DFT results

compound & space group & case & observed & method & remark & average volume per atom [Å³/atom] \\
\hline
SnSi$_{5}$C$_{4}$Ge$_{2}$ & P3m1 & -1.5% biaxial strain in the (10-10) plane & - & PET-MAD-S 1.6 (machine-learned potential) & - & 14.0 \\
HfZrW$_{2}$Nb$_{2}$ & Imm2 & - & - & SevenNet-0 (machine-learned potential) & - & 19.5 \\
In$_{6}$As$_{3}$SbP$_{2}$ & P31m & -1% uniaxial strain along [0001] & - & GFN1-xTB (tight binding) & - & 28.2 \\
ScZrCo$_{2}$In & Cmmm & at 5 GPa & - & DFT-PBE & - & 16.5 \\
hafnium titanate (HfTiO$_{4}$) & P$\bar{4}$2$_{1}$m & -1.2% biaxial strain in the (001) plane & - & SevenNet-0 (machine-learned potential) & - & 11.5 \\
WTa3O8 & Pmmm & +0.8% uniaxial strain along [100] & - & DFT-PBE & - & 11.9 \\
WTaS$_{2}$Se$_{2}$ & P3m1 & - & - & PBE+D3(BJ) & - & 19.3 \\
SiSn & R$\bar{3}$m & - & - & GFN1-xTB (tight binding) & - & 26.5 \\
KAsGeO & R3m & - & - & MACE-MPA-0 (machine-learned potential) & doubtful: it relaxed to a cell whose proportions differ from the given one's by over 8% & 35.6 \\
ScBiAl$_{2}$O$_{6}$ & R3 & +1.6% uniaxial strain along [0001] & - & MACE-MPA-0 (machine-learned potential) & - & 10.9 \\
cesium lead bromide (CsPbBr$_{3}$) & I4/mcm & - & CsPbBr3 (Pnma): volume 39.83 Å³/atom (diffraction) & PET-MAD-S 1.6 (machine-learned potential) & - & 40.6 \\
In$_{8}$N$_{5}$P$_{3}$ & P3m1 & +1.5% biaxial strain in the (0001) plane & - & PET-OMat-S+D3(BJ) (machine-learned potential) & - & 19.4 \\
niobium pentoxide (Nb$_{2}$O$_{5}$) & Cmmm & +1% uniaxial strain along [001] & unstrained Nb2O5 (C2/c): volume 11.91 Å³/atom (diffraction) & PET-OMAD-S (machine-learned potential) & - & 13.9 \\
NaCl-type tin selenide & - & +1% biaxial strain in the (001) plane & unstrained SnSe (Fm-3m): volume 27.27 Å³/atom (diffraction) & DFT-r2SCAN & - & 27.5 \\
KPrH$_{2}$ & P$\bar{3}$m1 & - & - & MACE-MPA-0 (machine-learned potential) & - & 23.4 \\
Mg$_{2}$SSe & P$\bar{4}$m2 & - & - & DFT-PBEsol & - & 24.3 \\
SnSi$_{5}$C$_{6}$ & P3m1 & -3% uniaxial strain along [11-20] & - & SevenNet-l3i5 (machine-learned potential) & - & 11.3 \\
SrAgSH & P4/nmm & - & - & DFT-PBEsol & - & 17.7 \\
ZrSiC$_{2}$ & P6$_{3}$mc & - & - & DFT (LDA) & - & 13.1 \\
TaVC & P-3m1 & - & - & DFT-PBEsol & - & 12.2 \\
aluminum (Al) & - & - & volume 16.41 Å³/atom (diffraction) & DFT-PBEsol & - & 16.2 \\
AuGe$_{2}$ & Fm$\bar{3}$m & - & - & DFT (LDA) & - & 19.7 \\
yttrium chromite (YCrO$_{3}$) & R$\bar{3}$c & - & - & DFT-PBE & - & 11.1 \\
gamma-aluminum hydride & - & -1% uniaxial strain along [100] & unstrained AlH3 (Pnnm): volume 9.52 Å³/atom (293 K, diffraction) & RPBE & - & 9.9 \\